Simulation summary

## Y4SnBiS2 (P2/m)
DFT-r2SCAN results
elastic Debye temperature: 294.7 K

## NaRhS2 (R3m)
DFT-r2SCAN results
elastic Debye temperature: 341.1 K

## Ti3Rh6In2Sn (Immm)
DFT-PBEsol results
elastic Debye temperature: 384.5 K

## MgCu2I4 (I-42m)
DFT-PBEsol results
elastic Debye temperature: 149.0 K

## PbCdSnS3 (P3m1)
DFT-PBEsol results
elastic Debye temperature: 238.4 K

## HfPdCoGa (F-43m)
DFT-r2SCAN results
elastic Debye temperature: 304.4 K

## Ge (P4_32_12)
vdW-DF-cx results
elastic Debye temperature: 346.4 K
measured: Ge (Fd-3m): Debye temperature = 366 K

## VSe (Cmcm)
DFT-r2SCAN results
elastic Debye temperature: 371.9 K

## InAlAsSb (Pmc2_1), in the unit cell of InAlPSb
DFT-PBEsol results
elastic Debye temperature: 250.5 K

## BiO2 (C2/c)
DFT (LDA) results
elastic Debye temperature: 328.1 K

## Cd2Mg4S3Se3 (P3m1)
DFT-r2SCAN results
elastic Debye temperature: 256.9 K

## HfRhGe (Pnma)
DFT-r2SCAN results
elastic Debye temperature: 353.9 K
measured: HfRhGe (P-62m): Debye temperature = 310 K (single crystal, calorimetric, low-temperature specific heat in 1 T)

## Ti2MnIr2CoAl2 (P-4m2)
DFT-PBEsol results
elastic Debye temperature: 475.8 K

## GaAl4N2As3 (I-4m2)
DFT-r2SCAN results
elastic Debye temperature: 486.3 K

## HfZrRuCo (F-43m)
DFT-r2SCAN results
elastic Debye temperature: 348.9 K

## KSrSb (P6_3/mmc)
DFT-PBEsol results
elastic Debye temperature: 212.7 K

## NiAs-type ScTe (P6_3/mmc)
DFT-PBEsol results
elastic Debye temperature: 284.5 K

## D0a NbNi3
DFT-r2SCAN results
elastic Debye temperature: 440.1 K

## Al6PAs5 (R3)
DFT-HSE06 results
elastic Debye temperature: 418.6 K

## Zr2FeSi2 (C2/m)
DFT-HSE06 results
elastic Debye temperature: 564.0 K

## Ag2MnSnS4 (I-4)
DFT-r2SCAN results
elastic Debye temperature: 206.4 K

## Sn2InTe4 (P2/m)
DFT-PBEsol results
elastic Debye temperature: 179.8 K

## Lu2C (R-3m)
DFT-r2SCAN results
elastic Debye temperature: 257.9 K

## CaCuBi (Pnma)
DFT-PBEsol results
elastic Debye temperature: 235.5 K

## SrNi2In2 (C2/m)
DFT-PBEsol results
elastic Debye temperature: 246.9 K

## GaAlN2 (C2/m)
DFT-r2SCAN results
elastic Debye temperature: 681.4 K

## MgWN2 (P6_3/mmc)
DFT-r2SCAN results
elastic Debye temperature: 708.8 K

## TiNb3Ga4 (Pmm2)
DFT-r2SCAN results
elastic Debye temperature: 398.4 K

## SrPdFeP2 (F222)
PET-OMat-S (machine-learned potential) results
elastic Debye temperature: 252.2 K

## Cu2GeTe3 (Imm2), at a pressure of 2 GPa
DFT-PBEsol results
elastic Debye temperature: 219.5 K

## Na2Nb2Se3S (P3m1)
DFT-r2SCAN results
elastic Debye temperature: 366.2 K

## KTl3I4 (Cmmm)
DFT-PBEsol results
elastic Debye temperature: 103.7 K